* Zr3TaC2N2 in R-3m: PBEsol ΔH_f -1.41 eV atom⁻¹
* SnSi6C in P-42m, -1.2% (001) biaxial strain: PBEsol atomic volume 18.3 Å3/atom
* downeyite (selenium(IV) oxide): MACE-MPA-0+D3(BJ) (machine-learned potential) atomic volume 14.8 Å3/atom; vs lab value: volume = 14.65 Å³/atom (173 K, diffraction)
* strontium lanthanum oxide (SrLaO4) in Cm, +2.25% (100) biaxial strain: HSE06 atomic volume 16.9 Å3/atom
* barium molybdenum oxide (Ba3MoO6) in C2/m, -0.75% (001) biaxial strain: HSE06 atomic volume 16.6 Å3/atom
* lithium azide in R-3m: SCAN+rVV10 average electron effective mass 1.51 m_0
* SrMg2As2 in P-3m1: PBEsol lowest ω_opt(Γ) (< 0 if imaginary) 106.4 cm⁻¹, average κ_L at room temperature 7.218 W/mK, κ_L (⊥ c, 300 K) 7.373 W/mK, phonon thermal conductivity along the c-axis at room temperature 6.907 W/mK, κ_l,avg (300 K, no isotope scattering) 7.301 W/mK
* barium silver sulfide (BaAg2S2) in I4_1/amd: PBEsol calculated smallest valence-to-conduction band gap at the same k-point 1.974 eV
* HfTa2W3 intermetallic in Cmm2: optPBE-vdW atomic volume 17.7 Å3/atom
* vanadium monoselenide in P6_3/mmc, -2.4% (0001) biaxial strain: r²SCAN (remark: not the ground state) atomic volume 18.7 Å3/atom; vs lab value: unstrained VSe (P63/mmc): volume = 16.59 Å³/atom (diffraction)
* Ca2PdAu in Fm-3m, +1% biaxial strain in the (110) plane, other dimensions held: r²SCAN (remark: without LO-TO splitting) ω_max(Γ) 209 cm⁻¹
* yttrium palladium phosphide (YPd2P2) in P4/mmm: LDA ΔH_f -0.97 eV atom⁻¹
* RuPt2Cd intermetallic in P4/mmm: optPBE-vdW density of states N(E) averaged over approximately E_F ± 0.2 eV 1.021 states/eV per atom, average Fermi velocity 3.102 10⁵ m/s
* MgS in R3m: PBEsol lowest ω_opt(Γ) (< 0 if imaginary) 72.73 cm⁻¹, mean electronic dielectric constant ε_∞ 4.141, long-wavelength index of refraction (isotropic average) 2.035, double refraction (n_e − n_o) 0.018; vs lab value: MgS (Fm-3m): refractive index = 2.268 (at 589 nm, 298 K); MgS (rock-salt, Fm-3m): electronic permittivity = 5.11
* Sc2CF2 in R-3m, +0.75% (0001) biaxial strain: rVV10 calculated band-gap energy 1.00 eV
* Rb2GeF4Br2 in I4/mmm, +1.5% biaxial strain in the (100) plane: B3PW91 calculated band-gap energy 5.65 eV
* In3GaTe2Se2 in R3m: r²SCAN+rVV10 (remark: doubtful: the gap is so narrow that the bands may be inverted) average electron effective mass 0.12 m_0
* strontium calcium oxide (SrCa3O4) in Pm-3m, +3% (001) biaxial strain: PBEsol+D3(BJ) ε_s 29.4
* Sr3FeCu2O6 in C2/m: HSE06 ΔH_f -1.88 eV atom⁻¹
* Hf4Ni intermetallic in I4/m, 6 GPa: HSE06 density of states N(E) averaged over approximately E_F ± 0.2 eV 0.993 states/eV per atom
* In6AsSb5 in P3m1: HSE06 (remark: doubtful: it includes the strain energy of another functional's geometry) ΔH_f -0.24 eV atom⁻¹
* CsYSnCl6 in P312, -0.75% biaxial strain in the (0001) plane: r²SCAN+SOC atomic volume 37.9 Å3/atom
* PbGeAs2 in I-42d: PET-MAD-S 1.6 (machine-learned potential) (remark: doubtful: it relaxed to a cell whose proportions differ from the given one's by over 8%) ΔH_f 0.07 eV atom⁻¹
* NiAl7 intermetallic in Fm-3m: r²SCAN (remark: doubtful: the k-mesh, or the interpolation on it, may be too coarse) density of states N(E) averaged over approximately E_F ± 0.2 eV 0.458 states/eV per atom